Calculated properties

Crystal & Space group & Case & measured & Functional & Result \\
\hline
WAlO4 & C2/m & - & - & GGA-PBEsol & lowest zone-center optical phonon frequency (negative if imaginary) 155.5 cm⁻¹ \\
IrNi & R-3m & - & - & GGA-PBEsol & electronic DOS in a window of about ±0.2 eV centered on the Fermi energy 1.525 states/eV per atom; average vF 3.465 10⁵ m/s; directionally averaged bare plasma frequency 7.543 eV; ħω_p,ab 7.632 eV; c-axis Drude plasma frequency 7.360 eV; ρ0λ averaged over transport directions 4.227 10⁻¹⁶ Ω m² \\
Sn2GeSi7 & R3m & - & - & GGA-PBEsol & E_f 0.11 eV per atom \\
Ti3Zr & Cmmm & - & - & BLYP & volume per atom 19.4 Å³ per atom \\
In2Al2SbAs3 & Cm & - & - & r²SCAN & lattice parameter a 14.01 Å; cell length b 4.254 Å; lattice parameter c 7.367 Å; crystal density 4.837 g/cc; average nearest-neighbor distance 2.529 Å; interaxial angle β in the conventional cell 99.76 deg \\
chalcopyrite CuBSe2 & - & - & - & r²SCAN & lattice parameter a 5.287 Å; lattice parameter c 9.673 Å; crystal density 5.708 g/cc; average nearest-neighbor distance 2.162 Å; distance from copper to the closest atom in its first coordination shell 2.380 Å; longest Cu–neighbour distance in the first coordination sphere 2.380 Å \\
HfO2 & Pbca & - & HfO2 (monoclinic, P21/c): smallest direct gap 5.61 eV (powder, 300 K, diffuse reflectance) & GGA-PBEsol & theoretical smallest direct gap 4.298 eV \\
La2Ni2SiP & P-6m2 & - & - & r²SCAN & E_f -1.00 eV per atom \\
Ba2Mg2As2O & P63/mmc & - & - & GGA-PBEsol & electron effective mass 0.31 m₀ \\
AuFeI4 & I-4 & on the lattice of AgFeI4 & - & TASK & maximum atom-resolved spin moment 3.844 Bohr magnetons \\
InGa3Sb4 & Pm & - & Ga0.75In0.25Sb (alloy, F-43m): band gap 0.5 eV (polycrystal, 300 K, electrical and optical) & SG4 & theoretical electronic band gap 0.00 eV \\
Rb4CdP2 & R-3m & - & - & SevenNet-0 (machine-learned potential) & volume per atom 42.3 Å³ per atom \\